Simulation summary

* Sn2Si5 (R3m, no. 160): PET-OMat-S (machine-learned potential) frequency of the lowest Γ-point optical mode (negative values denote imaginary frequencies) 37.59 1/cm
* ZrTaCoSi2 (I-4m2): DFT (PBEsol) net magnetization 0.3 Bohr magnetons per atom
* MgLa2CrO6 (R-3), -1.6% biaxial strain in the (0001) plane: DFT (PBEsol) net magnetization 0.2 Bohr magnetons per atom
* BiInAs2 (R3m, no. 160): DFT-LDA computed bandgap energy 0.0 eV
* alpha-Na2UO4, +3% shear deformation between [010] and [100]: DFT (PBEsol) ε(0) 11
* Ti5NbCo6 (Immm, no. 71): r²SCAN+rVV10 enthalpy of formation -0.3 eV/atom
* AgSbS2 (Pnma, no. 62), at 3 GPa: M08-HX computed bandgap energy 4.6 eV; vs experimental value: AgSbS2 (phase not stated) at ambient pressure: band gap 1.72 eV
* Cs2NaNF6 (Fm-3m), at 9 GPa: SCAN+rVV10 electron effective mass m* 1.47 m_0
* CoOF (P4_12_12, no. 92): hybrid DFT (HSE06) (remark: not the ground state) net magnetization 0.7 Bohr magnetons per atom
* PtPd3Te2Se6 (P1): DFT (PBEsol) enthalpy of formation -0.4 eV/atom
* YTiMoIr2 (I-4m2, no. 119): DFT (PBEsol) (remark: without LO-TO splitting) maximum zone-center phonon frequency (no LO-TO splitting) 294 1/cm
* delafossite RhPdO2, [0001] axis strained uniaxially by -2.4%: DFT (PBEsol) DOS within ~0.2 eV of EF 0.163 states/eV per atom, average Fermi velocity 5.409 10⁵ m/s, E_strain 6.244 meV/atom, σ (uniaxial, tension positive) -6.940 GPa
* SiO2 (I41/amd): DFT-LDA enthalpy of formation -3.0 eV/atom; vs experimental value: SiO2 (cristobalite): formation enthalpy -909.5 kJ/mol (298 K)
* RuPd2NiSi4 (Pm, no. 6), [010] axis strained uniaxially by +0.5%: DFT (PBEsol) volume 14 Å³/atom
* MgNi5Sn (P4/mmm, no. 123): DFT (r2SCAN) B0 144 GPa
* Lu2Cu2SrPbTe6 (Amm2, no. 38): MS-PBEl electron effective mass m* 0.44 m_0
* HfNb2WC3 (R3m): PET-OMat-S (machine-learned potential) (remark: without LO-TO splitting) maximum zone-center phonon frequency (no LO-TO splitting) 662 1/cm
* SrAl2 (P6/mmm, no. 191): DFT-LDA enthalpy of formation -0.2 eV/atom
* C6H14F2N2O10Sn2 (P-1, no. 2), at 2 GPa: rVV10 volume 9 Å³/atom; vs experimental value: C6H14F2N2O10Sn2 (P-1) at ambient pressure: volume 9.83 Å³/atom (diffraction)
* PtCo2PdNi4 (Pmmm), -0.5% uniaxial strain along [100]: DFT (PBEsol) distance from nickel to the furthest atom in its first coordination sphere 2.553 Å, average lateral strain 0.192 %
* ordered Mg0.25Zn0.75CN2 (R-3m, no. 166): DFT (r2SCAN) enthalpy of formation -0.3 eV/atom
* LuSc3In2F14 (Imm2): DFT (r2SCAN) median of the energy distribution of optical transitions 8.966 eV
* Mg6AgGa2 (P-62m, no. 189), same cell size and shape as Mg6CuGa2: MS2 DOS within ~0.2 eV of EF 0.354 states/eV per atom
* MnCN2 (P63/mmc): hybrid DFT (HSE06) (remark: not the ground state) net magnetization 1.2 Bohr magnetons per atom
* TaMo3S8 (Imm2, no. 44), same cell size and shape as TaMo3Se8: r²SCAN+rVV10 average nearest-neighbor distance ⟨dNN⟩ 2.452 Å, mean bond length between the S site and its 3 nearest neighbours 2.457 Å
* chalcopyrite CuGaS2, [100] axis strained uniaxially by +1.5%: hybrid DFT (HSE06) electron effective mass m* 0.19 m_0; vs experimental value: unstrained CuGaS2 (I-42d): electron mass 0.13 m_e (phase-shift-difference)
* URhGa5 (P4/mmm, no. 123): optB86b-vdW DOS within ~0.2 eV of EF 0.627 states/eV per atom
* Fe4CuAl5 (P4/mmm, no. 123): EAM (force field) B0 72 GPa
* GaAl3BAs5 (R3m, no. 160): PET-MAD-S 1.6 (machine-learned potential) enthalpy of formation -0.3 eV/atom
* TaNbAs2 (Imm2), -1.2% biaxial strain in the (001) plane: vdW-DF2 frequency of the lowest Γ-point optical mode (negative values denote imaginary frequencies) 117.4 1/cm
* Hf5ZrSn2Ge (Amm2), +2.4% uniaxial strain along [010], other dimensions held: DFT (PBEsol) DOS within ~0.2 eV of EF 0.359 states/eV per atom, E_strain 7.795 meV/atom, σ (uniaxial, tension positive) 4.987 GPa
* Hf4VSSe9 (P3m1, no. 156): rVV10 DOS within ~0.4 eV of EF 0.281 states/eV per atom, electron spin polarization in an energy window around EF 61.08 %, largest on-site spin moment 1.347 Bohr magnetons